Calculated properties

full-Heusler Ru2MnSn; r²SCAN; maximum local moment m_max: 3.63 μB; μ_0M_s: 0.00 T; absolute spin polarisation at the Fermi level: 0.00 %; magnetic energy difference ΔE = E_other − EFM (lowest-energy other order): -108 meV per magnetic atom [experiment: ordered moment 3.4 μB (for Mn, 15 K, neutron powder diffraction)]
orthorhombic K2Na(O2)2 (Ibam, no. 72); r²SCAN (remark: the magnetic order is undecided); maximum local moment m_max: 0.19 μB; μ_0M_s: 0.11 T; magnetic energy difference ΔE = E_other − EFM (lowest-energy other order): 0.0 meV per magnetic atom
triclinic CuNbO3F (P-1, no. 2); r²SCAN; maximum local moment m_max: 0.69 μB; μ_0M_s: 0.00 T; magnetic energy difference ΔE = E_other − EFM (lowest-energy other order): -3 meV per magnetic atom
monoclinic intermetallic FeCo4Ga (C2/m, no. 12); r²SCAN; maximum local moment m_max: 3.01 μB; μ_0M_s: 1.67 T; absolute spin polarisation at the Fermi level: 57 %; magnetic energy difference ΔE = E_other − EFM (lowest-energy other order): 52 meV per magnetic atom